Zr4TiC5 (space group C2/m)
functional: r2SCAN meta-GGA
electronic DOS in a window of about ±0.4 eV centered on the Fermi energy: 0.144 states/eV per atom

CdI2-type zirconium ditelluride
functional: rSCAN
electronic DOS in a window of about ±0.4 eV centered on the Fermi energy: 0.255 states/eV per atom

NiZnAl4 (space group I41/amd), (110) surface, 4.1 Å film
functional: r2SCAN meta-GGA
WF: 4.42 eV

Ca2Pd6Sb (space group C2/m), (100) surface, 14.2 Å film
functional: HSE06 hybrid DFT
remark: doubtful: it includes the strain energy of another functional's geometry
surface energy γ: 1.06 J/m²

YZrP₂ (space group R3̄m, #166), (101̄0) surface plane, d_slab = 7.7 Å
functional: HSE06 hybrid DFT
remark: doubtful: it includes the strain energy of another functional's geometry
surface energy γ: 2.02 J/m²

avogadrite (potassium fluoroborate) (space group Pnma, #62)
functional: DFT (PBEsol)
V/N: 13.8 Å3/atom
lab value: volume = 13.90 Å³/atom (diffraction)

LaAgCu (space group C2/m, #12), (100) surface plane, d_slab = 8.1 Å
functional: DFT (PBEsol)
WF: 2.70 eV

RbCN4HO (space group P-1), P substituting for C, 1 in 6
functional: DFT (PBEsol)
calculated largest eigenvalue gap in the neighborhood of the Fermi level: 1.989 eV
calculated occupied-unoccupied gap: 0.807 eV

Hf5NbFe4 (space group P4/mmm), (101) surface, 9.2 Å film
functional: HSE06 hybrid DFT
remark: doubtful: it includes the strain energy of another functional's geometry
surface energy γ: 2.03 J/m²

ordered Ga₀.₈Al₀.₂P₀.₆Sb₀.₄ (space group Cm, #8), (010) surface plane, d_slab = 4.0 Å
functional: r2SCAN meta-GGA
conduction band minimum below the vacuum level: 3.61 eV

ScAu4Zn3 (space group P4/mmm), neutral Sc vacancy, 32-atom cell, from the pure elements
functional: PET-OMat-S (machine-learned potential)
E_form: 2.52 eV

Ca₃MgF₈ (space group Immm, #71)
functional: r2SCAN meta-GGA
bulk modulus K: 77 GPa

Ba₂Mg₆Ga₃ (space group P31m, #157), Pb on the Ga site, 1 out of 9
functional: HSE06 hybrid DFT
electronic DOS in a window of about ±0.4 eV centered on the Fermi energy: 0.499 states/eV per atom

HfZr₂TaSe₈ (space group C2/m, #12), Sb on the Se site (site 4 of 4), 1 out of 16
functional: r2SCAN+D3(BJ)
remark: doubtful
ΔE_sub: 2.54 eV

Cs₂CdNiF₆ (space group Fm3̄m, #225), neutral F self-interstitial, 30-atom host supercell
functional: r2SCAN+rVV10
remark: not the ground state
total magnetic moment per cell: 7 μ_B
max. atomic spin moment ms: 1.881 μ_B

Ca₂Ti₃O₈ (space group C2/m, #12), (110) surface plane, d_slab = 10.4 Å
functional: r2SCAN+D3(BJ)
surface energy γ: 1.17 J/m²